According to HSE06, CaHg$_{2}$ (Imma) (remark: doubtful) has a calculated band gap of 0.00 eV. Experiment gives Ga2AsP (alloy, F-43m) a band gap of 2.0 eV (300 K). According to HSE06, Ga2AsP (P-4m2) (4 + 4 superlattice) has a calculated band gap of 1.95 eV. According to HISS+SOC, InGa$_{2}$Al$_{3}$Sb$_{6}$ (P3m1) has a calculated band gap of 0.65 eV. According to HSE06, LiAgAl$_{2}$Se$_{3}$Te (P1) has a calculated band gap of 2.89 eV. In experiments on Mo0.25W0.75S2 (alloy, P63/mmc), the optical gap is 1.9 eV (1 layer, reflectance contrast at room temperature). At the PBEsol+DMFT level, ordered Mo$_{0.25}$W$_{0.75}$S$_{2}$ (P$\bar{6}$m2) shows a calculated band gap of 1.31 eV. At the r²SCAN+D3(BJ) level, COS (R3m) shows a calculated band gap of 5.06 eV. At the OFR2 level, Be$_{5}$Pd (F$\bar{4}$3m) shows a calculated band gap of 0.00 eV. At the r²SCAN0 level, CsCdZn$_{3}$As$_{3}$ (Pmm2) shows a calculated band gap of 1.69 eV. At the LDA level, Ag$_{2}$LiGaF$_{6}$ (Fm$\bar{3}$m) shows a calculated band gap of 1.73 eV. At the HSE06 level, WF3 (C2/m) (+2.4% biaxial strain in the (001) plane, other dimensions held) shows a calculated band gap of 1.11 eV. According to B1WC, CsKPH (P3m1) has a calculated band gap of 1.93 eV. According to HSE06, In4Te3N (Pm-3m) has a calculated band gap of 0.00 eV. At the vdW-DF3-opt1 level, In$_{3}$BP$_{4}$ (P$\bar{4}$m2) shows a calculated band gap of 0.23 eV. As measured, SrCuO2 (Cmcm) at ambient pressure has a band gap of 1.42 eV (single crystal, 300 K, polarized absorption). According to HSE06, orthorhombic SrCuO$_{2}$ (at 2.5 gigapascals) has a calculated band gap of 0.00 eV. In the lab, Nb (Im-3m) shows a band gap of 0 eV (a metal, no gap). According to OFR2, Nb has a calculated band gap of 0.00 eV. At the PBEsol level, SrMg$_{4}$ (I4/m) shows a calculated band gap of 0.00 eV. At the HSE06 level, ZrV (P4/nmm) shows a calculated band gap of 0.00 eV. Measurements on unstrained Ag3PS4 (Pmn21) find a band gap of 2.43 eV (powder, diffuse reflectance). According to vdW-DF3-opt1, Ag$_{3}$PS$_{4}$ (Pmn2$_{1}$) ((001) in-plane biaxial strain of +0.5%) has a calculated band gap of 0.93 eV. At the HSE06 level, TiIrAgGa (F$\bar{4}$3m) (same cell size and shape as TiIrCuGa) shows a calculated band gap of 0.00 eV. According to HSE12, ordered Hf$_{0.75}$Zr$_{0.25}$Se$_{2}$ (P2/m) has a calculated band gap of 0.92 eV. According to AM05, β-HfMo$_{2}$O$_{8}$ (C2/c) (under uniaxial strain of +3% in the [100] direction, other dimensions fixed) has a calculated band gap of 2.92 eV. According to HSE12, MgIn$_{2}$ZrN$_{4}$ (I$\bar{4}$2m) has a calculated band gap of 2.80 eV. At the HSE06 level, Zr$_{4}$CN$_{2}$O (P2/m) shows a calculated band gap of 0.00 eV. At the HSE06+D3(BJ) level, NbPtS$_{3}$Se (P3m1) shows a calculated band gap of 0.00 eV.